First-principles data

Formula, Space group, System, Functional, Remark, Result, measured
CaH2Li4P2Pb, C2/m, superlattice period 2 + 2, LDA, -, DOS within ~0.4 eV of EF 0.114 states/eV per atom, -
Ir2Ni4Al2C, P4/mmm, -, TPSS, -, DOS within ~0.4 eV of EF 0.389 states/eV per atom, -
Si4TaV, P4/mmm, superlattice period 1 + 1, LDA+SOC, -, DOS within ~0.4 eV of EF 0.364 states/eV per atom, -
Co2GaGe, Fm-3m, -, LDA, -, DOS within ~0.4 eV of EF 0.634 states/eV per atom; spin polarization around the Fermi energy 0.88 %; maximum local spin moment 0.573 μ_B, -
BiHgSr, P63mc, -, r2SCAN, doubtful, DOS within ~0.4 eV of EF 0.399 states/eV per atom; largest normal-mode wavenumber at the simulation cell's Brillouin-zone center 121.9 1/cm, -
TaOF2, P4/mmm, -, SCAN+rVV10, -, DOS within ~0.4 eV of EF 0.455 states/eV per atom, -
Fe3WZr2, R-3m, -, r2SCAN+rVV10, -, DOS within ~0.4 eV of EF 0.697 states/eV per atom; spin polarization around the Fermi energy 18.30 %; maximum local spin moment 2.425 μ_B, -
RhTa, Pmma, -, r2SCAN+rVV10, -, DOS within ~0.4 eV of EF 0.838 states/eV per atom, -
Rh2Ti, C2/m, -, r2SCAN+SOC, -, DOS within ~0.4 eV of EF 0.707 states/eV per atom, -
hexagonal FeGe, P6/mmm, -, optB86b-vdW, -, DOS within ~0.4 eV of EF 0.898 states/eV per atom; spin polarization around the Fermi energy -54.95 %; maximum local spin moment 1.334 μ_B, "ordered moment = 1.6 μB (single crystal, for Fe, 4.2 K, single-crystal neutron diffraction)"
TaVIr2, P4/mmm, 3 + 3 superlattice, r2SCAN, -, DOS within ~0.4 eV of EF 0.899 states/eV per atom, -
Ge2Ni, Pnnm, -, r2SCAN+rVV10, -, DOS within ~0.4 eV of EF 0.361 states/eV per atom, -
CuFeNb4, P4/nbm, superlattice period 1 + 1, MS-PBEl, -, DOS within ~0.4 eV of EF 1.016 states/eV per atom, -
CoCuFeNi, Pmn21, superlattice period 2 + 2, PBEsol, -, DOS within ~0.4 eV of EF 0.941 states/eV per atom; spin polarization around the Fermi energy -53.74 %; maximum local spin moment 2.498 μ_B, -
ZrTa2N, P4/nmm, -, PBEsol, -, DOS within ~0.4 eV of EF 0.666 states/eV per atom, -
AlGaSn4Y4, Pmmm, superlattice period 1 + 1, PBEsol, -, DOS within ~0.4 eV of EF 0.492 states/eV per atom, -